Simulation summary

Compound & Space group & System & Method & Computed E$_{gap}$ [eV] & experiment \\
\hline
SnPbO2 & P4/nmm & sheet, 4 layers & r²SCAN & 1.1 & - \\
tin(IV) oxide (SnO$_2$) & No. 180 & - & HSE & 3.4 & SnO2 (P42/mnm): band gap = 3.6 eV (n-type) \\
InGaS2 & P-3m1 & - & PBE+D3(BJ) & 1.0 & - \\
Al2Cu & P-3m1 & (11-20) surface, 5.7 Å film & r²SCAN & 0.0 & bulk Al2Cu (Al2Cu type, I4/mcm): band gap = 0 eV (a metal, no gap) \\
geversite (platinum diantimonide) & - & (111) face, 11.2-Å-thick slab & LDA & 0.0 & bulk PtSb2 (Pa-3): band gap = 0.07 eV (295 K) \\
zinc-blende SiGe & F-43m & (110) surface, 5.9 Å film, hydrogen-capped & r²SCAN & 1.8 & Si0.5Ge0.5 (alloy, amorphous): optical gap = 1.45 eV (film, hydrogenated a-Si,Ge:H, about 50 at.% Ge, glow discharge, Tauc plot) \\
MgCdSe$_2$ & No. 160 & (11$\bar{2}$0) face, 8.5-Å-thick slab & HSE & 2.9 & - \\
barium hydride chloride (BaHCl) & - & (100) thin film, about 9 Å thick, with strontium in place of the outermost barium & GGA-PBEsol & 3.9 & - \\